We ran SevenNet-0 (machine-learned potential) on Al3FeMn2 (space group No. 123) (+6.75% shear strain between [001] and [110]) (remark: without LO-TO splitting) and found that its ω_max(Γ) is 336 cm-1.
We ran PET-MAD-S 1.6 (machine-learned potential) on CSi3 (space group No. 12) (remark: without LO-TO splitting) and found that its ω_max(Γ) is 699 cm-1.
We ran PET-OMAD-S (machine-learned potential) on Au3Ba2Si (space group No. 25) (remark: without LO-TO splitting) and found that its ω_max(Γ) is 319 cm-1.
We ran HSE on CaIr2Zr2 (space group No. 139) (-3% biaxial strain in the (001) plane) (remark: without LO-TO splitting) and found that its ω_max(Γ) is 257 cm-1.
We ran r²SCAN on magnesium germanium nitride (space group No. 160) (+1% uniaxial strain along [0001]) (remark: without LO-TO splitting) and found that its ω_max(Γ) is 831 cm-1.
When Cs2Cd2SSe2 (space group C2/m) (-2% biaxial strain in the (100) plane) is calculated with SevenNet-0+D3(BJ) (machine-learned potential) (remark: without LO-TO splitting), the ω_max(Γ) is 288 cm-1.
We ran HISS on γ′-trinickel aluminide (space group No. 221) (+2.4% biaxial strain in the (110) plane) (remark: without LO-TO splitting) and found that its ω_max(Γ) is 335 cm-1.
We ran GGA-PBEsol on K2GeSeTe (space group P21/m) (remark: without LO-TO splitting) and found that its ω_max(Γ) is 254 cm-1.
When Hf2Mg3 (space group No. 166) is calculated with GGA-PBEsol (remark: without LO-TO splitting), the ω_max(Γ) is 249 cm-1.
We ran MACE-MPA-0+D3(BJ) (machine-learned potential) on cinnabar-type mercury selenide (+3% biaxial strain in the (11-20) plane) (remark: without LO-TO splitting) and found that its ω_max(Γ) is 206 cm-1. In the lab, unstrained HgSe (F-43m) shows a highest zone-centre phonon of 133 cm⁻¹ (90 K, Raman scattering).
When Ga2SeTe2 (space group No. 9) is calculated with GGA-PBEsol (remark: without LO-TO splitting), the ω_max(Γ) is 266 cm-1.
When CsF6KZr (space group No. 149) (-1.5% biaxial strain in the (10-10) plane) is calculated with GGA-PBEsol (remark: without LO-TO splitting), the ω_max(Γ) is 561 cm-1.
When HgK2SSe3Sn (space group No. 8) is calculated with PET-OMAD-S (machine-learned potential) (remark: without LO-TO splitting), the ω_max(Γ) is 302 cm-1.
We ran GGA-PBEsol on AlLuS6Y2 (space group No. 146) (remark: without LO-TO splitting) and found that its ω_max(Γ) is 339 cm-1.
When Cd3GaIn2P3Se3 (space group No. 8) (+0.8% biaxial strain in the (010) plane) is calculated with r²SCAN (remark: without LO-TO splitting), the ω_max(Γ) is 342 cm-1.
We ran GGA-PBEsol on AgK3O2Rb2Te (space group No. 25) (+3% biaxial strain in the (100) plane) (remark: without LO-TO splitting) and found that its ω_max(Γ) is 510 cm-1.